Compound  Symmetry  Case  Functional  Volume per atom [Å³ per atom]  experimental value
Ti4CN3  Pmmm  +1.5% biaxial strain in the (001) plane  PBEsol  9.6  -
tantalum niobium nitride TaNb2N3  Immm  -  PET-MAD-S 1.6 (machine-learned potential)  10.9  -
hafnium titanium carbide Hf4TiC5  Immm  -1.6% biaxial strain in the (100) plane  PBEsol  11.5  -
AsMg3P  Cmme  -  PBE  22.9  -
8H-SZn  P6_3mc  -3% biaxial strain in the (0001) plane  PBE  19.3  unstrained SZn (8-layer polytype, P63mc): volume 19.71 Å³/atom (diffraction)
Hf2CN  R-3m  -  PBE  12.1  -
Ni-Co-Pt-Al compound NiCoPtAl3  P4mm  -  PBEsol  12.4  -
S5Se2Sn4Te  Cm  +0.75% biaxial strain in the (001) plane  LDA  25.1  -
rubidium fluoride RbF  F-43m  -  SCAN  30.0  RbF (Fm-3m): volume 22.43 Å³/atom (diffraction)
O3-CoNaO2  R-3m  at 5 GPa  PBE  9.3  -
CuGaSb2Te5  P3m1  -  PBE+D3(BJ)  26.8  -
AlAsPTl  Pmn2_1  -  PET-OMat-S (machine-learned potential)  25.6  -